Simulation summary

## Mo₄PtTa₅ (P4/mmm, No. 123), (110) face, film thickness 6.8 Å
DFT (r2SCAN) results
γ_surf: 2.77 J/m2

## CrZn₄ (I4/m, No. 87), (110) face, film thickness 12.6 Å
DFT (PBEsol) results
E_vac − EF: 4.14 eV

## PtPdNi6 (P4/mmm), Co substituting for Pd, 1 in 4
MACE-MPA-0 (machine-learned potential) results
ΔE_sub: -0.11 eV

## Al₂Au₄CaSr (C2/m, No. 12)
PET-OMat-S (machine-learned potential) results
cell volume per atom: 23.2 Å^3/atom

## Ge₂Si₃ (C2/c, No. 15), (110) face, 9.4 Å layer with hydrogen surface passivation
DFT (LDA) results
electron affinity (EA): 3.60 eV

## ferroelectric LiNbO₃
DD-PBE0 results
theoretical band gap: 5.09 eV
experiment: optical gap = 3.78 eV

## CoSi4 (P3121), Ir substituting for Co, 1 in 6
DFT (r2SCAN) results
mean density of states in a window of roughly ±0.4 eV centred on EF: 0.207 states/eV per atom

## Ag2SnGeTe4 (Fmm2), neutral Te vacancy (site 1 of 2), 32-atom cell
hybrid DFT (HSE06) results
mean density of states in a window of roughly ±0.4 eV centred on EF: 0.044 states/eV per atom

## CdTe₅Zn₄ (Cm, No. 8), (010) face, film thickness 8.7 Å
vdW-DF-cx results
theoretical band gap: 1.89 eV

## GaIr₄MgZn₂ (P4/mmm, No. 123), substitutional Ge on the Ga site, site fraction 1/4
GAM results
remark: doubtful: it includes the strain energy of another functional's geometry
ΔE_sub: -0.23 eV

## Br₅Fr₂Na₃ (C2/m, No. 12), neutral H interstitial, calculated in a cell of 30 atoms
PBEsol+SOC results
remark: doubtful: differences from other cells or methods may come from unequal k-meshes, smearings or other settings
largest single-site spin moment (m_max): 0.308 Bohr magnetons

## AlCuF₆ (R3̄, No. 148)
RS-DDH results
theoretical width of the largest electronic gap close to EF: 6.300 eV
theoretical E_LUMO − E_HOMO: 4.188 eV
largest single-site spin moment (m_max): 1.272 Bohr magnetons

## Al₃NiSc₃Si₂, (10-10) film, around 11 Å in thickness, indices relative to the ordered structure's axes, outermost Sc exchanged for Ti
DFT (PBEsol) results
mean density of states in a window of roughly ±0.2 eV centred on EF: 0.568 states/eV per atom

## wurtzite CdTe, (101̄0) face, film thickness 11.9 Å
DFT (r2SCAN) results
electron affinity (EA): 3.88 eV
experiment: CdTe (F-43m): electron affinity = 4.28 eV

## CoSnF6 (R-3)
hybrid DFT (HSE06) results
theoretical width of the largest electronic gap close to EF: 4.102 eV
theoretical E_LUMO − E_HOMO: 4.102 eV
largest single-site spin moment (m_max): 2.795 Bohr magnetons

## Al₃As₃InSb (R3m, No. 160), (112̄0) face, film thickness 10.4 Å
WC results
E_vac − E_VBM: 4.90 eV

## VCu3O6 (Cmc21), (110) surface, 13.2 Å film
HSEsol results
electron affinity (EA): 5.74 eV

## Br₆Li₂Pd (P3̄1m, No. 162), neutral Li on the Br site, 27-atom host supercell, chemical potentials taken from the elemental phases
r²SCAN+D3(BJ) results
energy of formation: -1.40 eV

## GaHfTiZn (I4̄m2, No. 119), neutral Zn on the Ti site, calculated in a cell of 32 atoms
r²SCAN+D3(BJ)+SOC results
mean density of states in a window of roughly ±0.4 eV centred on EF: 0.643 states/eV per atom

## Al₄MoNi₂Ti (Pmm2, No. 25), neutral Ni vacancy defect (next to 6 Al, 4 Ni and 2 Ti), calculated in a cell of 32 atoms
DFT (r2SCAN) results
mean density of states in a window of roughly ±0.4 eV centred on EF: 0.599 states/eV per atom

## Nb3Ni (Pm-3n)
DFT (PBEsol) results
bulk modulus: 198 GPa

## Cu₂La₂O₅ (Pbam, No. 55), substitutional Hf on the Cu site, site fraction 1/8
DFT (r2SCAN) results
cell parameter a: 5.567 Å
b: 10.47 Å
c: 3.983 Å
average nearest-neighbor distance at the 4-coordinate dopant site: 2.035 Å
volume change per atom: 4.407 %

## F₆InZn (R3̄, No. 148), (112̄0) face, film thickness 13.2 Å
DFT (r2SCAN) results
avg. NN distance rNN: 1.924 Å
film thickness (nucleus to nucleus): 13.94 Å
minimum nearest-neighbour distance: 1.778 Å

## Au₂Mn (Pnma, No. 62), substitutional Zn on the Mn site, site fraction 1/8
AM05 results
mean density of states in a window of roughly ±0.4 eV centred on EF: 0.515 states/eV per atom
spin polarization ratio near the Fermi energy: -5.16 %
total magnetization of the cell: 3.988 Bohr magnetons
largest single-site spin moment (m_max): 3.884 Bohr magnetons

## tavorite FFeLiO₄S, substitutional vanadium on the S site, site fraction 1/4
HISS results
theoretical E_LUMO − E_HOMO: 1.096 eV
total magnetization of the cell: 1 Bohr magnetons
largest single-site spin moment (m_max): 4.266 Bohr magnetons

## BaHfO₈V₂ (P3̄m1, No. 164)
DFT (PBEsol) results
cell parameter a: 5.604 Å
c: 7.217 Å

## AuLaS₂ (Pmma, No. 51), neutral interstitial S, calculated in a cell of 32 atoms
B3LYP results
theoretical width of the largest electronic gap close to EF: 1.398 eV
theoretical E_LUMO − E_HOMO: 1.398 eV

## Cu2AlBSe4 (I-4), Ni substituting for B, 1 in 4
DFT (PBEsol) results
remark: doubtful: the moment doesn't fit the electron count, so bands are partly filled on this k-mesh
total magnetization of the cell: 1.593 Bohr magnetons
largest single-site spin moment (m_max): 0.682 Bohr magnetons

## Y2Fe2CSn2 (C2/m), (010) surface, 6.1 Å film
hybrid DFT (HSE06) results
remark: doubtful: it includes the strain energy of another functional's geometry
γ_surf: 0.87 J/m2

## Fe₂Mn₂Ni₅Pd (Pmmm, No. 47)
DFT (PBEsol) results
net spin moment: 1.41 Bohr magnetons per atom

## TiSn3S7Se (R3m), neutral S vacancy (site 1 of 3), 24-atom cell, from the pure elements
DFT (PBEsol) results
energy of formation: 0.99 eV

## AgIrScZr (F4̄3m, No. 216), (110) face, film thickness 7.0 Å
optB88-vdW results
E_vac − EF: 4.10 eV